HgN$_{2}$Sr$_{2}$ [I4/mmm] by GGA-PBEsol -> volume 19.7 Å³ per atom
MgCu2-type Ni$_{2}$Y by LDA -> bulk modulus 147 GPa
CoAl [P213], on the lattice of PtAl by GGA-PBE -> magnetic moment 0.39 μB per atom
ordered K$_{2}$Te$_{0.25}$Se$_{0.75}$ [Pm$\bar{3}$m] by PET-OMAD-S (machine-learned potential) -> shear modulus (Hill average) 7.99 GPa, Young's modulus (Hill average) 20.64 GPa, highest zone-centre vibration of the computed cell 152.0 cm⁻¹, energy of mixing from K2Te and K2Se in the Fm-3m structure 5.384 meV/atom, Poisson's ratio (Hill average) 0.291, longitudinal speed of sound in a polycrystal 3.339 km/s
Cu3Au-type HfRh$_{3}$ by GGA-PBEsol -> phonon-limited resistivity at 300 K 11.5 μΩ cm
ordered Sc$_{0.5}$Ga$_{0.5}$N [P3m1] by GW (G0W0 from PBEsol) -> theoretical band gap 3.11 eV
NbRe2 [I4/mmm] by GGA-PBEsol -> resistivity from phonons at 300 K (in the basal plane) 14.07 μΩ cm, resistivity from phonons at 300 K (along c) 17.47 μΩ cm, electron-phonon coupling constant λ 0.907, electrons' mean free path at 300 K 4.352 nm
antifluorite sodium telluride, at 6 GPa by HSE -> theoretical band gap 3.51 eV
FeSi-type ruthenium monosilicide by HSE -> theoretical smallest direct gap 0.967 eV; vs experiment: band gap 0.26 eV (electrical transport)
BInN$_{2}$ [P$\bar{4}$m2] by GW (G0W0 from PBE) -> theoretical smallest direct gap 1.591 eV
LuRu2Si2 [I4/mmm] by r²SCAN -> volume 16.1 Å³ per atom; vs experiment: volume 16.11 Å³/atom (diffraction)
HfNi2Ga [Fm-3m], on the lattice of TaNi2Ga by r²SCAN -> density of states within about 0.2 eV of the Fermi level 0.643 states/eV per atom, mean Fermi velocity 3.758 10⁵ m/s, largest spin moment on one atom 0.000 μB